At the PBEsol level, NbP (I41md) (+1% biaxial strain in the (001) plane) shows a mean atomic volume of 15.7 Å³/atom.

According to PBE+D3(BJ), WTe2 (Pmn21) has a mean atomic volume of 24.8 Å³/atom.

At the PBEsol level, ScInAl2O6 (P-3m1) shows a mean atomic volume of 10.6 Å³/atom.

According to PBEsol, MoB$_{4}$ (Immm, no. 71) ((001) in-plane biaxial strain of +1%) has a mean atomic volume of 8.5 Å³/atom.

According to GFN1-xTB (tight binding), LiTi$_{8}$O$_{13}$ (R$\bar{3}$, no. 148) has a mean atomic volume of 9.4 Å³/atom.

At the SevenNet-0 (machine-learned potential) level, BaLuAl4Ge4 (P2/m, #10) shows a mean atomic volume of 23.0 Å³/atom.

At the SevenNet-0 (machine-learned potential) level, NaMo3Se3 (P63/m) (-1.5% biaxial strain in the (11-20) plane) shows a mean atomic volume of 21.4 Å³/atom.

According to r2SCAN, Zr2NbCN2 (Cm) (Cm order with 44% unlike pairs) has a mean atomic volume of 12.8 Å³/atom.

According to PBEsol, Mg2ZnO3 (P-3m1) (+1% biaxial strain in the (0001) plane) has a mean atomic volume of 11.3 Å³/atom.

According to PET-OMAD-S (machine-learned potential), ordered CuAlS$_{0.5}$Se$_{1.5}$ (C2, no. 5) has a mean atomic volume of 20.4 Å³/atom.

According to PBE, TaTe$_{4}$ (P4/mcc, no. 124) has a mean atomic volume of 31.1 Å³/atom. When TaTe4 (P4cc) is measured, the volume is 28.89 Å³/atom (diffraction).

At the SevenNet-l3i5 (machine-learned potential) level, LuB$_{6}$ (Pm$\bar{3}$m, no. 221) shows a mean atomic volume of 9.7 Å³/atom.

According to PBE, TiO$_{2}$ (P3$_{1}$21, no. 152) has a mean atomic volume of 20.2 Å³/atom. Experiment gives TiO2 (P42/mnm) a volume of 10.39 Å³/atom (diffraction).

According to PBEsol, TiTaNbN3 (Imm2) (+1.2% biaxial strain in the (010) plane) has a mean atomic volume of 10.3 Å³/atom.

At the PET-OMat-S (machine-learned potential) level, WP2 (C2/m) (-1.6% uniaxial strain along [010]) shows a mean atomic volume of 14.8 Å³/atom. Experiment gives unstrained WP2 (C2/m) a volume of 14.60 Å³/atom (diffraction).

At the PBE level, PbFCl-type ZrOS shows a mean atomic volume of 13.9 Å³/atom. In the lab, ZrOS (P213) shows a volume of 15.40 Å³/atom (diffraction).

At the LDA level, cubic LaAlO$_{3}$ (Pm$\bar{3}$m, no. 221) shows a mean atomic volume of 10.5 Å³/atom. Experiment gives it a volume of 11.08 Å³/atom (diffraction).

At the LDA level, WMoO6 (Imma) (+3.6% uniaxial strain along [001]) shows a mean atomic volume of 13.9 Å³/atom.

According to RPBE, 4H-Au (P6$_{3}$/mmc, no. 194) (uniaxial strain ∥ [0001]: +0.75%) has a mean atomic volume of 18.8 Å³/atom. When unstrained Au (Fm-3m) is measured, the volume is 16.96 Å³/atom (diffraction).

At the PBEsol level, Rb$_{2}$SnBrClI$_{4}$ (I4mm, no. 107) shows a mean atomic volume of 38.6 Å³/atom.

According to PBE, L10 FePt ((001) in-plane biaxial strain of -1.6%) has a mean atomic volume of 13.7 Å³/atom. Experiment gives unstrained FePt (P4/mmm) a volume of 13.80 Å³/atom (diffraction).

At the MACE-MPA-0 (machine-learned potential) level, MgSiO$_{3}$ (R3c, no. 161) (uniaxial strain ∥ [1$\bar{1}$00]: -1.6%) shows a mean atomic volume of 8.6 Å³/atom. In experiments on unstrained MgSiO3 (Pbca), the volume is 10.41 Å³/atom (diffraction).

At the PBE+U level, RbKCrO$_{3}$ (Cmce, no. 64) shows a mean atomic volume of 18.9 Å³/atom.

At the r2SCAN level, KSnSb (P6$_{3}$mc, no. 186) shows a mean atomic volume of 36.9 Å³/atom. In experiments on KSnSb (P63mc), the volume is 35.89 Å³/atom (diffraction).

At the r2SCAN level, ordered Zr$_{0.5}$Ti$_{0.5}$Ge (P$\bar{6}$m2, no. 187) (P$\bar{6}$m2 before relaxation) shows a mean atomic volume of 18.8 Å³/atom.

According to PBE, CsCoCl$_{3}$ (P6$_{3}$/mmc, no. 194) (at a pressure of 1 GPa) has a mean atomic volume of 26.5 Å³/atom. Measurements on CsCoCl3 (P63/mmc) at ambient pressure find a volume of 27.09 Å³/atom (diffraction).

At the PBE+D3(BJ) level, HgPSe$_{3}$ (C2/m, no. 12) ((001) in-plane biaxial strain of -1%) shows a mean atomic volume of 24.7 Å³/atom. As measured, unstrained HgPSe3 (C2/c) has a volume of 25.06 Å³/atom (diffraction).

At the MACE-MPA-0+D3(BJ) (machine-learned potential) level, K2CuBiBr6 (Fm-3m) shows a mean atomic volume of 32.4 Å³/atom.

According to PBE, YFe$_{2}$B$_{2}$ (I4/mmm, no. 139) ((100) in-plane biaxial strain of -1.5%) has a mean atomic volume of 12.0 Å³/atom.

According to PBE, Pt2CoNiSi8 (R3m) has a mean atomic volume of 14.7 Å³/atom.

At the LDA level, 2H-Si (uniaxial strain ∥ [1$\bar{1}$00]: -0.5%) shows a mean atomic volume of 19.5 Å³/atom. In experiments on unstrained Si (Fd-3m), the volume is 20.02 Å³/atom (298 K, diffraction).

At the r2SCAN+D3(BJ) level, BiSb3Se3Te3 (R3m) (at 4.5 GPa) shows a mean atomic volume of 27.5 Å³/atom.